Simulation summary

Al1 As1 Ga1 In2 Sb3 (space group Pm, #6), 2:2 superlattice; DFT-PBE; formation energy per atom -0.2 eV per atom
Be1 Fe1 Ni1 Si1 (space group F$\bar{4}$3m, #216); DFT-PBEsol; formation energy per atom -0.6 eV per atom
C1 Ga2 O1 (space group R3m, #160); DFT-PBEsol; lattice parameter along the a axis 3.292 Å; lattice parameter c 15.77 Å; density 5.637 g/cm³; average nearest-neighbor distance 1.964 Å; mean interatomic distance between gallium and its 4 nearest neighbouring atoms 2.006 Å
Cd1 Mg1 O2 (space group P$\bar{4}$m2, #115); WC; hole effective mass (harmonic mean over directions) 0.574 mₑ; Voigt–Reuss–Hill shear modulus 26.17 GPa; Young's modulus (Voigt–Reuss–Hill average) 72.62 GPa; c$_{11}$ 158.7 GPa; c$_{12}$ 62.01 GPa; c$_{13}$ 101.1 GPa
HfWS2Se2 (space group P3m1), 1 + 1 superlattice; DFT (LDA); V/N 20 Å³ per atom
TiS$_{2}$ (titanium disulfide), 2D sheet, bilayer, 180° twist, S on top of S; PBE+D3(BJ); lattice parameter along the a axis 3.366 Å; average nearest-neighbor distance 2.413 Å; distance between the outermost atomic planes 8.997 Å; spacing d between monolayer centers in the bilayer 6.127 Å
fluorite-type barium chloride; PET-MAD-S 1.6 (machine-learned potential); formation energy per atom -3.0 eV per atom; vs experiment: BaCl2 (Pnma): formation enthalpy = -858.5 kJ/mol (298 K, experimental value from the JANAF tables)
MgSiS3, sheet, two layers, parallel, S over S; DFT (LDA) (remark: doubtful); electron work function 5.2 eV
Co2 Ge3 Ni2 Si1 (space group Pm, #6), 1:1 superlattice; MACE-MPA-0 (machine-learned potential); incompressibility 152 GPa
GeBi2SeTe3, sheet, two layers, turned 180°, Te over Se; rev-vdW-DF2 (remark: doubtful); bilayer E$_{bind}$ per unit area 0.328 J/m^2
Pb2 S1 Se2 Sn2 Te1 (space group P4/mmm, #123), 3:3 superlattice; PET-OMat-S (machine-learned potential); formation energy per atom -0.4 eV per atom
ZrS$_{2}$ (zirconium disulfide), 2D sheet, bilayer, 180° twist, S on top of S; PBE+D3(BJ); electron affinity χ 5.4 eV